Crystal & Symmetry & Case & Method & Remark & Result & experimental value \\
\hline
SnMgP$_{2}$ & I$\bar{4}$2d, no. 122 & - & r²SCAN & - & mass per unit volume 3.411 g/cm3; average nearest-neighbour interatomic distance 2.525 Å; length of lattice vector a 5.893 Å; c 11.49 Å; average distance d$_{avg}$ from Sn to the 4 nearest atoms 2.519 Å & - \\
Al$_{3}$Cu$_{3}$NbTa & P4mm, no. 99 & - & HSE06 & - & E$_{f}$ 0.0 eV per atom & - \\
ordered InSbS$_{1.5}$Se$_{1.5}$ & R3m, no. 160 & +2% biaxial strain parallel to (0001) & PET-OMat-S+D3(BJ) (machine-learned potential) & - & strain energy per atom 6.008 meV/atom; average in-plane normal stress (+ tensile, − compressive) 1.963 GPa & - \\
IrZrGe & P$\bar{6}$m2, no. 187 & - & MACE-MPA-0 (machine-learned potential) & - & volume per atom 17 Å^3/atom & - \\
ZnHg$_{2}$Be$_{2}$S$_{5}$ & I$\bar{4}$m2, no. 119 & -2.4% [110] uniaxial strain & PET-MAD-S 1.6 (machine-learned potential) & - & strain energy per atom 1.968 meV/atom; longitudinal stress in uniaxial tension (+) or compression (−) -1.334 GPa & - \\
ordered Mg$_{0.2}$Cd$_{0.8}$O & I$\bar{4}$, no. 82 & - & MACE-MPA-0 (machine-learned potential) & - & volume per atom 16 Å^3/atom & - \\
PtWNb$_{6}$ & I4/mmm, no. 139 & - & PBEsol & - & volume per atom 17 Å^3/atom & - \\
vanadium disilicide & Fddd, no. 70 & -1% biaxial strain parallel to (100) & HSE06 & - & volume per atom 12 Å^3/atom & unstrained VSi2 (P6422): volume = 12.82 Å³/atom (diffraction) \\
Mn$_{2}$GeS$_{4}$ & I$\bar{4}$2m, no. 121 & - & PBEsol & - & G$_{H}$ 16.43 GPa; Hill-averaged Young's modulus 41.92 GPa; largest on-site spin moment 3.726 Bohr magnetons; Hill-averaged Poisson ratio 0.276; polycrystalline longitudinal sound velocity 3.846 km/s & Mn2GeS4 (orthorhombic, Pnma): ordered moment = 4.7 μB (for Mn, 4.2 K) \\
Y$_{4}$Te$_{3}$Se$_{4}$ & C2/m, no. 12 & - & MACE-MPA-0 (machine-learned potential) & - & G$_{H}$ 20.01 GPa; Hill-averaged Young's modulus 51.87 GPa; Γ-point frequency of the computational cell's topmost phonon branch 190.0 cm⁻¹; Hill-averaged Poisson ratio 0.296; polycrystalline longitudinal sound velocity 3.632 km/s; transverse sound velocity v$_{t}$ of the polycrystalline aggregate 1.954 km/s & - \\
ordered In$_{0.2}$Ga$_{0.2}$Al$_{0.6}$P & Imm2, no. 44 & -1% biaxial strain parallel to (001) & PBEsol & - & static dielectric constant ε$_{0}$ 11 & - \\
MoW$_{2}$S$_{3}$Se$_{3}$ & Cm, no. 8 & - & SCAN+rVV10 & doubtful: it includes the strain energy of another functional's geometry & E$_{f}$ -0.8 eV per atom & - \\